Simulation summary

## orthorhombic Ga2S2Se (Imm2)
PBEsol on HSE06 bands with spin–orbit coupling results
electron mobility averaged over all directions at 300 K: 301.2 cm²/Vs
one-third of the trace of the hole mobility tensor at 300 K: 19.92 cm²/Vs

## tetragonal Ti8Mo2NiPt (I4/mmm)
PBEsol results
DOS within ~0.4 eV of EF: 1.279 states/eV per atom

## orthorhombic Cs2Pd2CoS4 (Fmmm)
PBEsol+DMFT results
largest paramagnetic-state d-shell local moment at long times: 1.123 Bohr magnetons
maximum instantaneous local moment of a d shell: 1.532 Bohr magnetons

## orthorhombic Mo2Ru2CoIrSi6 (Fmm2), [010], [001] shear strain component = +1.2%
r2SCAN results
remark: without LO-TO splitting
highest optical phonon frequency at Γ: 382 1/cm

## MgSeO4 (I-4), -0.75% biaxial strain in the (001) plane
MS0 results
average volume per atom: 18 A^3/atom

## orthorhombic InNbO4 (Cmcm)
PBEsol results
average volume per atom: 15 A^3/atom
measured: InNbO4 (P2/c): volume = 11.96 Å³/atom (diffraction)

## tetragonal ZrTiAg (I4mm)
EAM (force field) results
lowest optical-branch frequency at the BZ center (negative for an imaginary mode): 110.3 1/cm

## orthorhombic FeRuSi8 (Cmmm)
r2SCAN results
Debye temperature from elastic constants: 577.4 K

## tetragonal Y3Au2In (P4/mmm), biaxial ε∥ = -2%, (100) plane
PET-OMat-S (machine-learned potential) results
average volume per atom: 24 A^3/atom

## Zn6SeSTe4 (I222), -2.4% biaxial strain in the (010) plane, other dimensions held
r2SCAN results
lowest optical-branch frequency at the BZ center (negative for an imaginary mode): 48.35 1/cm

## orthorhombic Ta2CSi (Pmn21)
r2SCAN results
DOS within ~0.2 eV of EF: 0.300 states/eV per atom

## ZrWN2 (P-6m2)
optB88-vdW results
calculated electronic band gap: 0.0 eV

## Sc4In2AlN7 (R3m)
PBEsol results
average volume per atom: 11 A^3/atom

## cinnabar-type HgSe
PET-OMAD-S (machine-learned potential) results
remark: without LO-TO splitting
highest optical phonon frequency at Γ: 214 1/cm
measured: HgSe (F-43m): highest zone-centre phonon = 133 cm⁻¹ (90 K, Raman scattering)

## rhombohedral CNH6F (R3m), biaxial ε∥ = +0.5%, (0001) plane
r2SCAN+D3(BJ) results
E_strain: 0.058 meV/atom
average in-plane normal stress (+ tensile, − compressive): 0.232 GPa

## Ti2Ge (I4/mcm)
PBEsol+DMFT results
largest paramagnetic-state d-shell local moment at long times: 0.081 Bohr magnetons
maximum instantaneous local moment of a d shell: 1.649 Bohr magnetons
quasiparticle mass renormalisation: 1.183

## RbICl2 (P63/mmc)
PBEsol+D3(BJ) results
enthalpy of formation: -1.3 eV/atom
measured: RbICl2 (Pnma): formation enthalpy = -491.3 kJ/mol (powder, reaction calorimetry with aqueous silver nitrate)

## cubic TiAgNiAl (F-43m), fixed TiRhNiAl cell
PBEsol results
DOS within ~0.2 eV of EF: 0.515 states/eV per atom
average Fermi velocity: 3.362 10⁵ m/s
maximum spin magnetic moment on a single atom: 0.000 Bohr magnetons
orientationally averaged unscreened plasma frequency: 3.483 eV
bulk resistivity × MFP, directional mean: 14.83 10⁻¹⁶ Ω m²

## orthorhombic TiAg (Pmma), biaxial ε∥ = -1.2%, (010) plane
r2SCAN results
lowest optical-branch frequency at the BZ center (negative for an imaginary mode): 91.95 1/cm

## rhombohedral NbMo4 (R-3m)
rVV10 results
DOS within ~0.2 eV of EF: 0.495 states/eV per atom

## tetragonal ordered HgSn0.5Si0.5As2 (I-4), biaxial ε∥ = -1%, (001) plane
SG4 results
remark: without LO-TO splitting
highest optical phonon frequency at Γ: 366 1/cm

## hexagonal Zr6PtSi2 (P-62m)
rSCAN results
DOS within ~0.2 eV of EF: 0.952 states/eV per atom

## ZrTiB4 (Immm)
r2SCAN results
enthalpy of formation: -1.0 eV/atom

## monoclinic BiSbSe2Te (P21/m)
r2SCAN+rVV10 results
hole effective mass (harmonic mean over directions): 0.328 m_e